Computed values

Sr₂ZnN₂ (I4/mmm), Y_Sr center, 1 in 10 by MACE-MPA-0 (machine-learned potential) -> substitution energy E_sub -1.36 eV
C₂Si (P3m1), neutral Vac_C center (site 1 of 4), under -1.2% of biaxial strain in the (0001) plane ({111} on the underlying cubic axes), 24-atom cell, Si-rich by PET-MAD-S 1.6 (machine-learned potential) -> defect formation energy 2.22 eV
tantalum (Im-3m), (110) facet, 4.6 Å film by PBEsol -> mean nearest-neighbour (NN) spacing 2.688 Å, slab thickness between the outermost nuclei 2.129 Å, minimum nearest-neighbour distance 2.688 Å
Bi₃SbSe₃Te₃ (Cm) by PET-OMat-S (machine-learned potential) (remark: doubtful: it includes the strain energy of another functional's geometry) -> ΔH_f -0.27 eV atom⁻¹
PdNiSi₂ (Pmc2₁), (010) facet, 5.8 Å film by PBEsol -> DOS within ~0.2 eV of E_F 0.541 states/eV per atom
Ga4AlP2As3 (R3m) by PET-OMat-S (machine-learned potential) -> lowest zone-center optical phonon frequency (negative if imaginary) 45.11 1/cm
wurtzite aluminum arsenide (P6₃mc), (10-10) facet, 14.0 Å film by LDA -> ionization energy 5.51 eV [experimental value: AlAs (F-43m): ionisation energy = 6 eV]
K₂TaNbO₆ (P4/mmm), neutral Vac_K center, 30-atom cell, from the pure elements by r²SCAN (remark: doubtful: it includes the strain energy of another functional's geometry) -> defect formation energy 5.00 eV
Cs₂NbSbW₂O₁₂ (C2/m) by PET-MAD-S 1.6+D3(BJ) (machine-learned potential) -> G_VRH 84.89 GPa, Young's modulus E in the Hill approximation 206.3 GPa, maximum zone-centre phonon frequency ω_max of the modelled cell 918.8 1/cm, Poisson's ratio from the Hill-averaged bulk and shear moduli 0.215, polycrystalline longitudinal sound velocity 6.111 km/s, shear sound speed (polycrystalline) 3.682 km/s
Na₂MgCl₄ (Pbam), (100) facet, 13.7 Å film by HSE06@PBE -> EA 2.53 eV
SiGe (Pmma), neutral Ge-on-Si antisite, under -1.2% of biaxial strain in the (100) plane ({110} on the underlying cubic axes), 32-atom cell, Si-rich by SevenNet-0 (machine-learned potential) -> defect formation energy 0.04 eV
Sr₂H₃I (P-3m1) by PBE -> unit-cell edge length a 4.249 Å, length of lattice vector c 7.717 Å [experimental value: a = 4.26, c = 7.749 Å]
antimony trisulfide (R-3m), atomically thin sheet, 2 layers by PBE+D3(BJ) -> cleaving energy 0.36 J/m²
α-tungsten diphosphide, (100) facet, 11.2 Å film by PBE -> surface formation energy 1.51 J/m²
HfTa₂C₃ (P2/m), Nb_Ta center (site 2 of 3), 12.5% Nb by PBEsol -> DOS within ~0.4 eV of E_F 0.289 states/eV per atom
Pd₆Si₂Ge (P-6) by r²SCAN (remark: doubtful: it includes the strain energy of another functional's geometry) -> energy of mixing ΔE_mix (reference states: Pd₂Ge and Pd₂Si, both in space group P-62m) -15.25 meV atom⁻¹
Pd₈SnPb₃Ge₄ (Cm) by LDA -> DOS within ~0.4 eV of E_F 0.303 states/eV per atom, energy of mixing ΔE_mix (reference states: Pd₂SnGe and Pd₂PbGe, both in space group Pmn21) 2.611 meV atom⁻¹
YAuPb (F-43m), (110) facet, 11.9 Å film by PBEsol -> surface formation energy 1.22 J/m²
palladium ditelluride (Pa-3), neutral Vac_Pd center, 24-atom cell, Te-rich by PBEsol (remark: doubtful) -> defect formation energy 0.20 eV
AlSe (C2/m), sheet, 1 layer by PBEsol+D3(BJ) -> ionization energy 5.00 eV
ThFe3 (R-3m) by PBEsol+U -> net spin moment 1.37 μB/atom [experimental value: saturation moment per atom = 1.03 μB (PuNi3 type, 0 K)]
rutile-type silica, neutral Fᵢ center, under +1.2% of biaxial strain in the (001) plane, 24-atom cell by vdW-DF -> calculated widest DOS gap near the Fermi level E_F 3.431 eV, calculated HOMO-LUMO energy gap ΔE_HL 1.054 eV [experimental value: undoped SiO2 (P42/mnm): optical gap = 8.75 eV (single crystal, 290 K, optical absorption threshold)]
Ga2Al2As3P (Pm) by PBEsol -> density 4.208 g/cm³, mean nearest-neighbour (NN) spacing 2.411 Å, unit-cell edge length a 5.609 Å, length of lattice vector b 3.974 Å, length of lattice vector c 7.951 Å, angle β between the conventional lattice vectors a and c 90.02 deg
HfWN₂O₂ (Pc), (010) facet, 10.1 Å film by PET-OMat-S (machine-learned potential) -> surface formation energy 0.62 J/m²
Ti₂InN MAX phase, neutral Vac_N center, 32-atom cell by LDA -> average outward displacement of the defect's nearest neighbors 0.042 Å, largest host-atom relaxation distance 0.050 Å
Fe₂GaN₃ (Imm2), (010) facet, 14.2 Å film by PBE (remark: doubtful) -> surface formation energy 1.38 J/m²
NbMo₂ReS₈ (Pm), atomically thin sheet, 1 layer by PBE+D3(BJ) -> EA 4.42 eV
cubic BAs (F-43m), (110) surface, 11.8 Å film by PET-OMAD-S (machine-learned potential) -> surface formation energy 1.62 J/m²
ordered Hf₀.₅Ti₀.₅Si₂ (F222), (110) facet, 8.5 Å film by PBE -> surface formation energy 2.10 J/m²
thortveitite-type indium disilicate, neutral Vac_Si center, 33-atom cell by HSE06@PBE -> calculated HOMO-LUMO energy gap ΔE_HL 1.978 eV, total magnetization of the cell 4 Bohr magnetons, largest on-site spin moment 0.618 Bohr magnetons
HfIr₃, (111) surface slab, about 9 Å thick, with Zr for the outermost Hf by PBEsol -> electron work function 4.87 eV
ordered Ge₀.₅Si₀.₅O₂ (Cmmm), (010) facet, 12.3 Å film by PBE+D3(BJ) -> ionization energy 7.76 eV